r2SCAN+rVV10 gives lanthanum antimonide [P4/mmm] an energy of formation of -1.23 eV/atom. In experiments on LaSb (Fm-3m), the formation enthalpy is -261.1 kJ/mol (300 K, direct-reaction isoperibol calorimetry).
r2SCAN meta-GGA gives Zr3Co8Cu [R-3m] an energy of formation of -0.16 eV/atom.